DFT results

According to PBEsol, Co2CsP2 (I4/mmm) (under uniaxial strain of -1.6% in the [001] direction) has a volume of 19 Å³/atom. At the r2SCAN+rVV10 level, NiMg2N2 (C2/m) ((001)-plane biaxial strain: +1.5%) shows a volume of 12 Å³/atom. At the HSE12+SOC level, Zn2Cd3Se2Te3 (Imm2) ((010)-plane biaxial strain: +2%) shows a volume of 31 Å³/atom. According to PBEsol, Sr3Na3AsSb2 (P-62m) (pressurized to 3 GPa) has a volume of 27 Å³/atom. At the HSE06 level, CsRbS (R-3m) shows a volume of 42 Å³/atom. At the r2SCAN level, K2SeS (P63mc) ((0001)-plane biaxial strain: +4.5%) shows a volume of 34 Å³/atom. At the LDA level, V2NbHfN4 (P3m1) shows a volume of 10 Å³/atom. At the PBEsol level, ThCr2Si2-type Co2LaP2 (pressurized to 6 GPa) shows a volume of 15 Å³/atom. At the r2SCAN+SOC level, La4N2S3 (C2/c) shows a volume of 24 Å³/atom. At the rev-vdW-DF2 level, BiSBr (bismuth thiobromide) (P63mc) shows a volume of 30 Å³/atom. In the lab, BiSBr (Pnma) shows a volume of 26.00 Å³/atom (diffraction). According to optB88-vdW, Ba3As2P (P-62m) has a volume of 35 Å³/atom. At the r2SCAN level, Ga4Co3Mn (P4/mmm) (under uniaxial strain of +1% in the [001] direction) shows a volume of 12 Å³/atom. According to PET-OMAD-S (machine-learned potential), hcp elemental potassium has a volume of 71 Å³/atom. Experimentally, K (Im-3m) has a volume of 75.62 Å³/atom (diffraction). According to r2SCAN, W2Nb2CN3 (Pm) has a volume of 11 Å³/atom. At the HSE06 level, AlGa2AsSe3 (Cm) shows a volume of 25 Å³/atom. At the PET-OMat-S (machine-learned potential) level, half-Heusler SnIrTa shows a volume of 20 Å³/atom.